Calculated properties

HSE06 gives Bi$_{3}$TeI$_{3}$F$_{4}$ in P3m1, no. 156 a theoretical band gap of 2.7 eV.
Measurements on GaAl3O6 (alloy, R-3c) find a band gap of 7.88 eV (film, XPS energy-loss onset). HSE06 predicts that GaAl3O6 in P-1 has a theoretical band gap of 5.8 eV.